DFT results

## Sc(CN<sub>2</sub>)Cl (Cmmm)
r²SCAN results
magnetic moment: 0.00 μB per atom

## LaBC5 (I-4m2)
r²SCAN results
magnetic moment: 0.00 μB per atom

## chromic bromide (Pm-3m)
r²SCAN+U results
magnetic moment: 0.00 μB per atom
experimental value: CrBr3 (layered rhombohedral, R-3): saturation moment per atom = 0.75 μB (magnetization)

## Na2Lu5Au3O10 (R-3m)
r²SCAN results
magnetic moment: 0.00 μB per atom

## Ba2TeF2 (I4/mmm)
r²SCAN+rVV10 results
magnetic moment: 0.00 μB per atom

## LiNi2TeO6 (P1)
r²SCAN results
magnetic moment: 0.00 μB per atom

## Na<sub>2</sub>Zn<sub>2</sub>W<sub>3</sub>O<sub>12</sub> (P1)
r²SCAN results
magnetic moment: 0.00 μB per atom

## MgBrF (Cm)
r²SCAN+rVV10 results
magnetic moment: 0.00 μB per atom

## neodymium sesquioxide (R-3c)
r²SCAN results
remark: 4f moments left out
magnetic moment: 0.00 μB per atom

## H<sub>30</sub>Si<sub>14</sub>C<sub>6</sub>O<sub>25</sub> (R-3)
r²SCAN results
magnetic moment: 0.00 μB per atom

## WSF4 (I4mm)
r²SCAN+U+rVV10 results
magnetic moment: 0.00 μB per atom

## bismuth thioiodide (F-43m)
r²SCAN results
magnetic moment: 0.00 μB per atom

## TlHf2Te6 (Amm2)
r²SCAN+rVV10 results
magnetic moment: 0.00 μB per atom

## cubic double perovskite strontium nickel molybdate
r²SCAN+U results
magnetic moment: 0.00 μB per atom

## CuZnPS4 (I-4)
PBE results
magnetic moment: 0.00 μB per atom

## MnPdF<sub>3</sub> (P4/mmm)
r²SCAN+U results
magnetic moment: 0.00 μB per atom